Calculated properties

Calculations on the (100) surface of CoPS (cobalt phosphosulfide) (#31) (13.4 Å film) with r2SCAN+rVV10 yield a surface energy of 1.98 J/m².
Calculations on the (110) surface of Ti3CrRu4 (#123) (10.7 Å film) with PET-OMat-S (machine-learned potential) yield a surface energy of 2.40 J/m².
With r2SCAN, we obtain for the (100) surface of Ca2Rh2Zn (#15) (14.1 Å film) a work function of 3.02 eV.
Calculations on a neutral vacant S site in LiLuS2 (#166) (28-atom cell) with r2SCAN yield a calculated widest gap near the Fermi level of 1.986 eV and a calculated gap between filled and empty levels of 0.435 eV.
Calculations on MoAl5 (#167) with r2SCAN yield a lattice constant a of 4.901 Å and a lattice constant c of 26.23 Å. Experiment gives it a = 4.951, c = 26.23 Å (diffraction).
Calculations on the (001) surface of FeCoNi (#62) (7.4 Å film) with HISS (remark: doubtful: it includes the strain energy of another functional's geometry) yield a surface energy of 1.46 J/m².
Calculations on CaMgCu2P2 (#164) with PBEsol yield a bulk modulus of 85 GPa.
Calculations on substitutional Al on the Fe site in spinel FeV2O4 (1 in 4) with r2SCAN yield a density of states within about 0.4 eV of the Fermi level of 0.535 states/eV per atom, a spin polarisation near the Fermi level of 99.99 %, a net spin moment of the cell of 5 μB and a largest spin moment on one atom of 3.585 μB.